Simulation summary

Y3NiIn2Ga3 in No. 157, substitutional Zn on the Ga site (ZnGa), 1 in 9; PBEsol; substitutional energy 0.34 eV
ordered InP0.6Sb0.4 in No. 5, (100) surface, 19.4 Å film; PBEsol; γ_surf 0.71 J m⁻²
EuI2 in No. 61, neutral vacancy on the Eu sublattice (VEu), 24-atom cell; PBEsol; mean outward NN displacement Δr around the defect 0.051 Å; maximum change in position of a host atom 0.195 Å
Rb2LiVO4 in No. 36, neutral Rb self-interstitial (Rb_i), 32-atom cell; PBEsol; calculated max. energy gap near E_F 3.954 eV; calculated energy of the lowest unoccupied state relative to the highest occupied state 0.000 eV; vs observed: Rb2LiVO4 (Cmc21): optical gap 3.8 eV (at an unstated temperature, by diffuse reflectance, on a polycrystalline sample)
Pd4Cu5 in No. 139, (110) surface, 22.6 Å film; HSE06; density of states within about 0.2 eV of the Fermi energy 0.257 states/eV per atom
RaGa2Br6 in No. 146, 2D sheet, 4 layers; PET-MAD-S 1.6+D3(BJ) (machine-learned potential); cleaving energy 0.21 J m⁻²
HfFePd6 in No. 194, neutral vacancy on the Hf sublattice (VHf), 32-atom cell; r²SCAN; density of states within about 0.4 eV of the Fermi energy 0.664 states/eV per atom; spin polarization ratio near the Fermi energy -17.88 %; net spin magnetic moment per cell 17.06 μB; largest atomic spin magnetic moment 3.648 μB
ordered Zr0.5Ti0.5Pd, (110)-oriented film, about 13 Å thick (on the ordered crystal's own axes), with Ni for the outermost Pd; r²SCAN; density of states within about 0.2 eV of the Fermi energy 0.873 states/eV per atom
NbCrNi14 in No. 123, substitutional Ag on the Ni site (AgNi) (site 1 of 5), 1 in 28; PBEsol; density of states within about 0.4 eV of the Fermi energy 1.394 states/eV per atom; spin polarization ratio near the Fermi energy -13.20 %; net spin magnetic moment per cell 6.421 μB; largest atomic spin magnetic moment 0.796 μB
ordered In0.6Ga0.4Te0.6Se0.4 in No. 139, (100) surface, 8.3 Å film; optPBE-vdW (remark: doubtful: it includes the strain energy of another functional's geometry); γ_surf 0.20 J m⁻²
alpha-PbO2-type MnF2; PBEsol; largest atomic spin magnetic moment 4.277 μB; vs observed: MnF2 (rutile, P42/mnm): ordered moment 4.98 μB (for Mn, extrapolated to 0 K)
ordered AlP0.5As0.5 in No. 166, (11-20) surface, 9.0 Å film; r2SCAN+D4; calculated band gap 0.00 eV